First-principles data

Compound	Space group	Case	Theory	Remark	Magnetic moment per atom [μ_B/atom]	observed
Zr5CrSb9	P4/n	-	DFT-PBE	-	0.0	-
orthorhombic Cr2 F2 Ge1 O4	Pnma, No. 62	same cell size and shape as V2GeO4F2	DFT-r2SCAN	-	0.7	-
monoclinic Co3 Fe1	C2/m, No. 12	-	WC	-	1.8	-
Cs3NiPb4	Cmcm	-	DFT-PBE	-	0.0	-
L12 FeNi3	-	ε_biax = +1% in the (001) plane	DFT-PBEsol	-	1.2	unstrained FeNi3 (Pm-3m): saturation moment per atom 1.183 μB (magnetic induction)
MnCO3	R-3c	on the lattice of ZnCO3	DFT-PBEsol	-	1.0	-
tetragonal Co3 Mn3 Sn2	P4mm, No. 99	uniaxially strained by +2.25% along [100]	SCAN	not the ground state	1.6	-
pyrochlore In2Mn2O7	-	FM spin arrangement	DFT-HSE06	-	0.5	-
cubic Al2 Ru1 Ti1	Fm-3m, No. 225	-	DFT-PBEsol	-	0.1	-
Pd2Ni5	Immm	on the lattice of Fe2Ni5	DFT-PBE	-	0.6	-
Mn3Co2Ni7	P2/m	-	DFT-r2SCAN	-	1.5	-
tetragonal Dy1 Nb1 S4	I-4m2, No. 119	at a pressure of 2 GPa	DFT-PBEsol	-	0.8	-
trigonal Fe1 Mn1 Ni9 Pt1	P3m1, No. 156	-2.4% biaxial strain in (0001), no Poisson relaxation	DFT-PBEsol	-	1.0	-
colquiriite-type LiCaVF6	P-31c	-	LDA+U	-	0.2	-
rhombohedral Bi1 Fe1 Se3	R3m, No. 160	-	LAK	-	0.6	-
Sb2IrCoO6	P4mm	-	BLYP	-	0.3	-
orthorhombic Al4 Pt1 Ti2 V1	Pmmm, No. 47	at a pressure of 4 GPa	r2SCAN+rVV10	doubtful	0.3	-
SrMnGaF7	C2	-	PBE+U	-	0.0	-
β-chromium phosphate	-	ε_biax = +3% in the (001) plane	PBE0	not the ground state	0.5	-
hexagonal As1 Cl1 Mn2	P-6m2, No. 187	-	PBE+rVV10L	-	0.0	-
monoclinic F5 Li1 V1	C2/c, No. 15	-	DFT-r2SCAN	-	0.1	-
orthorhombic K1 Mn4 O7 Sb1	Cmc21, No. 36	-	DFT-r2SCAN	-	0.0	-
CrNbN2	P-6m2	spins alternating (10-10) planes	DFT-PBEsol	doubtful	0.0	-
tetragonal barium iron niobate	P4/mmm, No. 123	initial structure: P4/mmm	DFT-HSE06	not the ground state	0.5	-
rhombohedral Co1 Ni1	R-3m, No. 166	-	r2SCAN+rVV10	-	1.3	Co0.5Ni0.5 (alloy, fcc, Fm-3m): saturation moment per atom 1.173 μB (298 K)
tetragonal B2 Fe2 O6 Sr1	I4/mcm, No. 140	-	DFT-r2SCAN	-	0.0	-
triclinic Mn3 Na2 O6 Pd1	P-1, No. 2	-	PBE+U	-	0.8	-
NiAs-type chromium antimonide	-	at a pressure of 15 GPa	DFT-PBE	-	1.3	-
rhombohedral Bi1 O6 Sc2 Ti1	R32, No. 155	at a pressure of 2 GPa	DFT-r2SCAN	-	0.1	-
orthorhombic Co1 Fe3 Ni5 Pt3	Pmmm, No. 47	under +1.5% shear between [001] and [100]	DFT-PBEsol	-	1.2	-
VOCl	-	sheet	PBE+U	-	0.7	-
orthorhombic Fe4 Mn1	Fmmm, No. 69	-	DFT (LDA)	-	1.8	-